First-principles data

Within r²SCAN, Fe6Ga2B [Fm-3m] is found to have a total magnetic moment per atom of 1.62 μB/atom. Within r²SCAN, WPd3 [I4/mmm] is found to have a total magnetic moment per atom of 0.00 μB/atom. BiScO3 [R3c] was studied in r2SCAN+rVV10, where its total magnetic moment per atom equals 0.00 μB/atom. ScGa3N4 [Cm] was studied in r²SCAN, where its total magnetic moment per atom equals 0.00 μB/atom. Within r²SCAN, Mg32Nb15SbO72 [P3] is found to have a total magnetic moment per atom of 0.00 μB/atom. Within r²SCAN, YTa2N4 [Pnma] is found to have a total magnetic moment per atom of 0.00 μB/atom. Within r²SCAN, hydroxylborite (Mg3(BO3)(OH)3) is found to have a total magnetic moment per atom of 0.00 μB/atom. Within r2SCANh, TaAl15C8 [P3m1] is found to have a total magnetic moment per atom of 0.00 μB/atom. Within r2SCAN+U, MnZr7Mo8O32 [P1] is found to have a total magnetic moment per atom of 0.40 μB/atom. Pb15SbSe16 [Im-3m] was studied in r2SCAN+rVV10, where its total magnetic moment per atom equals 0.00 μB/atom. Sr3Co2O6 [C2/c] was studied in r2SCAN+U, where its total magnetic moment per atom equals 0.00 μB/atom. When Sr3Co2O6 (R-3c) is measured, the saturation moment per atom is 0.4091 μB (powder, in a saturating field, SQUID magnetometry). Within r²SCAN, Ta24W7Sb [Fmmm] is found to have a total magnetic moment per atom of 0.00 μB/atom. TiO2(B) [C2/m] was studied in r²SCAN, where its total magnetic moment per atom equals 0.00 μB/atom. Within LDA, L12 ScGa3 [Pm-3m] is found to have a total magnetic moment per atom of 0.00 μB/atom. Sm3InS6 [Cmc21] was studied in r²SCAN (remark: 4f moments left out), where its total magnetic moment per atom equals 0.00 μB/atom. LaPt3S4 [Pm-3n] was studied in LDA, where its total magnetic moment per atom equals 0.00 μB/atom. HgGa4As4S [Cm] was studied in r2SCAN+rVV10, where its total magnetic moment per atom equals 0.00 μB/atom. Ni8ZnSi2 [Immm] was studied in r²SCAN, where its total magnetic moment per atom equals 0.00 μB/atom. Within r2SCANh, Zr3Ni3Sb4 [I-43d] is found to have a total magnetic moment per atom of 0.00 μB/atom. Within r²SCAN, Sr2Cd3 [Cmcm] is found to have a total magnetic moment per atom of 0.00 μB/atom. Within GGA-PBEsol, LiBa3Ir2O9 [P63/mmc] is found to have a total magnetic moment per atom of 0.00 μB/atom. Within r²SCAN, Ba2GeAs2 [P21/c] is found to have a total magnetic moment per atom of 0.00 μB/atom. Within r²SCAN, Rh2Hg2B [Cmcm] is found to have a total magnetic moment per atom of 0.00 μB/atom. LiMg2 [I4/mmm] was studied in r²SCAN, where its total magnetic moment per atom equals 0.00 μB/atom. Ca2GaTaO6 [P21/m] was studied in r²SCAN, where its total magnetic moment per atom equals 0.00 μB/atom. Within r²SCAN, SnVO2 [R-3m] (remark: the magnetic order is undecided) is found to have a total magnetic moment per atom of 0.00 μB/atom. InGaBi2 [I-42d] was studied in r²SCAN, where its total magnetic moment per atom equals 0.00 μB/atom. Sr(SCN)2 [C2/c] was studied in r²SCAN, where its total magnetic moment per atom equals 0.00 μB/atom. Within r²SCAN, LaTaN3 [Imma] is found to have a total magnetic moment per atom of 0.20 μB/atom. V3CAs [Cmcm] was studied in r²SCAN, where its total magnetic moment per atom equals 0.00 μB/atom. AgPbSbTe3 [P3m1] was studied in r2SCANh, where its total magnetic moment per atom equals 0.00 μB/atom. InGeTe3 [P-31m] was studied in optB86b-vdW, where its total magnetic moment per atom equals 0.00 μB/atom.